First-principles data

Zr3NbC4 (#166), Nb(Zr)^0 center (site 2 of 2), 32-atom host supercell by PBEsol → density of states within about 0.4 eV of the Fermi level 0.262 states/eV per atom
NiAs (nickel arsenide), (11-20)-oriented film, approximately 7 Å thick, with Mn on the outermost Ni sites by PBEsol → work function 4.3 eV
3R-molybdenum disulfide, two-dimensional structure, 3-layer stack by LDA (remark: doubtful) → electron affinity 4.3 eV; vs lab value: MoS2 (P63/mmc): electron affinity 4 eV
Ni7Si4 (#187) by MACE-MPA-0 (machine-learned potential) → shear modulus (Hill average) 60.62 GPa, Young's modulus (Hill average) 163.5 GPa, elastic constant C11 298.3 GPa, elastic constant C12 197.8 GPa, elastic constant C13 89.20 GPa, elastic constant C33 287.3 GPa
CdZnPF (11-20) surface (#187), 4.0 Å thick film by PBEsol → ionization energy 5.4 eV
Ta5Sb4 (#87) by PBEsol → density 12.54 g/cm³, mean distance to the nearest neighbour 2.794 Å, lattice constant a 10.23 Å, lattice constant c 3.524 Å, mean distance from Sb to its 6 nearest neighbours 2.849 Å; vs lab value: a = 10.236, c = 3.542 Å (293 K, diffraction)
trirutile iron tellurate (001) surface, 17.9 Å thick film by PBE (remark: not the ground state) → largest spin moment on one atom 3.711 μB
MgZnO2 (P3m1), N substituting for O (site 5 of 6), 1 in 18 by PBEsol → lattice constant a 3.263 Å, lattice constant c 15.57 Å, mean distance from the doped site to its 4 nearest neighbours 2.047 Å, change in volume per atom 0.883 %
LiAsF6 (lithium hexafluoroarsenate) (#148), Sb(As) center, 1-in-4 replacement by SCAN (remark: doubtful: it includes the strain energy of another functional's geometry) → substitution energy -1.2 eV
1T-titanium disulfide (#164), Cu(i)^0 center, 27-atom host supercell by optB86b-vdW (remark: doubtful) → density of states within about 0.4 eV of the Fermi level 0.275 states/eV per atom
zincblende gallium phosphide (110) surface (#216), 3.8 Å thick film by RPBE → electron affinity 3.6 eV; vs lab value: electron affinity 3.74 eV ((110) face, photoemission ionisation energy less the band gap)
In3PAsSb (010) surface (#44), 10.9 Å thick film by r2SCAN → electron affinity 4.0 eV
t-hafnium oxide (100) surface, 5.4 Å thick film by PBE → surface energy 1.7 J/m²
ordered Si0.5Ge0.25Sn0.25 (#156) by SevenNet-l3i5 (machine-learned potential) → formation energy 0.2 eV per atom
TaTi3Si4 (#47), V(Ti)^0 center (site 1 of 3), 32-atom host supercell by r2SCAN → density of states within about 0.4 eV of the Fermi level 0.528 states/eV per atom
TaW6Mo (#10), V(Ta)^0 center, 32-atom cell, chemical potentials of the pure elements by PBE (remark: doubtful: it includes the strain energy of another functional's geometry) → formation energy 3.6 eV
MgSn2O3 (#11) by LDA → calculated smallest direct gap 1.109 eV
MgAg5Cd4 (P4/mmm) by PBE → density of states within about 0.4 eV of the Fermi level 0.251 states/eV per atom
ordered In0.375Ga0.625Se (#8) by PET-OMAD-S+D3(BJ) (machine-learned potential) → formation energy -0.5 eV per atom
Cs2KScH6 (#225) by PBE → hole mass (harmonic mean over directions) 1.170 m_e, highest zone-centre vibration of the computed cell 1334 cm⁻¹, shear modulus (Hill average) 12.16 GPa, Young's modulus (Hill average) 29.49 GPa, elastic constant C11 33.55 GPa, elastic constant C12 8.88 GPa
Ga3P3H2 (R3m), sheet, 1 layer by HSE06 (remark: doubtful) → electron affinity 1.8 eV
Heusler TiAlRu2 (Fm-3m), (110) surface, 4.3 Å film by PBEsol → density of states within about 0.2 eV of the Fermi level 1.126 states/eV per atom
TiCoNiSi2 (I-4m2), (100) surface, 7.1 Å film by SevenNet-0 (machine-learned potential) → surface energy 1.8 J/m²
wurtzite cadmium selenide (#186), V(Se)^0 center, 36-atom supercell, Cd-rich conditions by SevenNet-0+D3(BJ) (machine-learned potential) → formation energy 1.5 eV
InGaNAs (#160) by PBE → lattice constant a 3.812 Å, lattice constant c 18.77 Å
Si3Ge2Sn (#156) by r2SCAN → hole mass (harmonic mean over directions) 0.145 m_e
Si2CGe (#156) by SevenNet-0 (machine-learned potential) → formation energy 0.4 eV per atom
Y2TiNiO6 (P21/c) by HSE06 → largest spin moment on one atom 1.709 μB
GeSb2S4 (#160) by LDA → shear modulus (Hill average) 34.22 GPa, Young's modulus (Hill average) 83.78 GPa, elastic constant C11 112.3 GPa, elastic constant C12 32.62 GPa
delafossite silver indium oxide (#166), Cl(O) center, 1-in-14 replacement by PBEsol → lattice constant a 3.318 Å, lattice constant c 19.26 Å, mean distance from the doped site to its 4 nearest neighbours 2.535 Å, change in volume per atom 4.426 %
ordered Ga0.4Al0.6P (#8), V(P)^0 center (site 4 of 5), 30-atom host supercell by PBEsol → net spin moment of the cell 1 μB, largest spin moment on one atom 0.103 μB
BaGaSn4 (#156) by WC (remark: doubtful) → density of states within about 0.4 eV of the Fermi level 0.470 states/eV per atom